DFT results

According to PBE+D3(BJ), trigonal WNbS$_2$Se$_2$ (P3m1, trigonal) (biaxial ε$_∥$ = +3%, (0001) plane) has a unit-cell parameter a of 3.385 Å, a unit-cell parameter c of 12.23 Å, a mass density of 6.823 g/cm^3, an average nearest-neighbor distance ⟨d$_{NN}$⟩ of 2.500 Å, a distance from sulfur to the closest atom in its first coordination shell of 2.449 Å and a maximum distance from S to its first-shell neighbors of 2.465 Å.

At the PBE level, B2MoTi (I41md) (same cell size and shape as MoMnB2) shows a DOS within ~0.2 eV of E$_F$ of 0.211 states/eV per atom.

According to r2SCAN, VMoC2 (P4/mmm) (on the lattice of VNbC2) has a DOS within ~0.2 eV of E$_F$ of 0.599 states/eV per atom and an average Fermi velocity of 5.201 10⁵ m/s.

At the PBEsol level, ZrW5N6 (C2/m) shows an average of the 6 shortest interatomic distances from the W site of 2.243 Å.

According to r2SCAN, monoclinic TiGe$_3$O$_8$ (C2/m, monoclinic) (biaxial ε$_∥$ = +2%, (010) plane) has a unit-cell parameter a of 9.092 Å, a lattice parameter b of 5.746 Å, a unit-cell parameter c of 4.550 Å, a mass density of 5.501 g/cm^3, an average nearest-neighbor distance ⟨d$_{NN}$⟩ of 1.890 Å and a distance from oxygen to the closest atom in its first coordination shell of 1.874 Å.

According to PET-OMat-S (machine-learned potential), GaVCGe (P3m1) (remark: without LO-TO splitting) has a highest-frequency Γ mode without LO–TO splitting of 866 1/cm.

According to PET-OMAD-S (machine-learned potential), Ru3Cu (Pmm2) has a softest optical mode frequency at q = 0 (negative if unstable) of 117.2 1/cm.

According to PBE, hexagonal Ta$_5$N$_6$ (P6$_3$/mcm, hexagonal) (+0.5% strain applied along the [11$\bar{2}$0] axis) has an average volume per atom of 11 Å3/atom. In the lab, unstrained Ta5N6 (P63/mcm) shows a volume of 10.92 Å³/atom (diffraction).